[r2SCAN+D3] skutterudite CeOs4P12: calculated band gap = 0.25 eV; vs expt.: optical gap 0.3 eV (filled skutterudite, optical)
[optB88-vdW] α-germanium telluride: calculated band gap = 0.62 eV; vs expt.: band gap 0.6 eV (distorted rock salt)
[TASK] thallium bismuth telluride (TlBiTe2) (R-3m), structure from r2SCAN with the rVV10 vdW correction: calculated band gap = 1.07 eV
[G0W0@r2SCAN, plus r2SCAN's shift by spin-orbit coupling] tetragonal thallium monoselenide (I4/mcm), structure from r2SCAN with the rVV10 vdW correction: calculated band gap = 0.68 eV; vs expt.: band gap 0.74 eV (298 K)
[HSEsol] wurtzite AlN (P63mc): calculated band gap = 5.68 eV; vs expt.: band gap 6.2 eV (adamantine, 300 K)
[QSGW] tetragonal thallium monosulfide (I4/mcm), structure from r2SCAN with the rVV10 vdW correction: calculated band gap = 1.66 eV; vs expt.: band gap 1.1 eV (single crystal)
[vdW-DF2] ilmenite-type nickel titanate: calculated band gap = 1.41 eV
[PBE0] tetraindium tritelluride (In4Te3) (Pnnm): calculated band gap = 1.22 eV; vs expt.: band gap 0.48 eV
[HSE06] perovskite gadolinium scandate: calculated band gap = 6.22 eV
[HSE06] LiSrBO3 (P21/c), on the r2SCAN structure: calculated band gap = 6.22 eV; vs expt.: LiSrBO3 (P21/c): optical gap 5.81 eV (powder, Gd-doped phosphor study, sol-gel, diffuse reflectance)
[HSE06 with spin-orbit coupling] TlAsSe2 (P21/c), on the r2SCAN+rVV10 structure: calculated band gap = 1.41 eV
[r2SCAN0] ZnAl2O4 spinel (Fd-3m): calculated band gap = 7.34 eV
[AM05] OsGe2 (C2/m): calculated band gap = 0.00 eV
[B3LYP] SrCd2Sb2 (P-3m1), structure from r2SCAN with the rVV10 vdW correction: calculated band gap = 0.87 eV
[revPBE+D3] zinc-blende GaSb (F-43m): calculated band gap = 0.16 eV; vs expt.: band gap 0.67 eV (zincblende, 300 K)
[PBE0] lithium metasilicate (Li2SiO3) (Cmc2_1): calculated band gap = 7.92 eV
[DD-r2SCANH with spin-orbit coupling] zinc oxide (ZnO), at the r2SCAN geometry: calculated band gap = 3.32 eV; vs expt.: band gap 3.2 eV (bulk)
[HSE06] zirconium triiodide (ZrI3) (Pmmn): calculated band gap = 1.16 eV
[HSE06] LiEuPSe4 (Ama2): calculated band gap = 1.75 eV; vs expt.: optical gap 2.0 eV (at an unstated temperature)
[G0W0@r2SCAN] Cs2ZnGe3Te8 (P2_12_12_1), structure from r2SCAN with the rVV10 vdW correction: calculated band gap = 1.40 eV; vs expt.: band gap 1.07 eV (orthorhombic)
[DD-RSH-CAM] calcium silicon nitride (CaSiN2) (Pbca), at the r2SCAN geometry: calculated band gap = 5.46 eV; vs expt.: optical gap 4.16 eV (orthorhombic, approximate value, diffuse reflection spectrum)
[PBE0] bixbyite indium oxide (Ia-3): calculated band gap = 3.33 eV; vs expt.: band gap 2.8 eV (indirect)
[HSE06, corrected for spin-orbit coupling] Cu3SbSe4 (I-42m): calculated band gap = 0.20 eV; vs expt.: band gap 0.31 eV (298 K)
[HSEsol] apatite calcium fluoride phosphate: calculated band gap = 7.49 eV
[G0W0@r2SCAN] mercuric chloride (HgCl2) (Pnma), structure from r2SCAN with the rVV10 vdW correction: calculated band gap = 5.22 eV; vs expt.: band gap 4.4 eV
[r2SCAN] scheelite-type barium molybdate: calculated band gap = 4.49 eV; vs expt.: optical gap 4.47 eV (scheelite, powder, ball-milled 30 min at 850 rpm, crystallite size 27 nm, UV-Vis absorption)
[B3LYP] ε-iron monosilicide: calculated band gap = 0.58 eV; vs expt.: band gap 0.06 eV (cubic, approximate, below 100 K; gap closes at higher temperature)
[G0W0@r2SCAN] KSbSe2 (P-1), structure from r2SCAN with the rVV10 vdW correction: calculated band gap = 2.46 eV
[BLYP] Pb2V2O5(SeO3)2 (P-1): calculated band gap = 2.50 eV; vs expt.: Pb2V2O5(SeO3)2 (triclinic): band gap 2.39 eV
[HSE06+D3] CoFe2O4 (Imma) (remark: D3 may have made this false): calculated band gap = 2.00 eV
[r2SCANh] B1 sodium bromide: calculated band gap = 5.61 eV; vs expt.: band gap 7.1 eV
[PBE0] rock-salt RbF (Fm-3m): calculated band gap = 8.30 eV; vs expt.: band gap 10.3 eV (rock salt, mostly low-temperature values)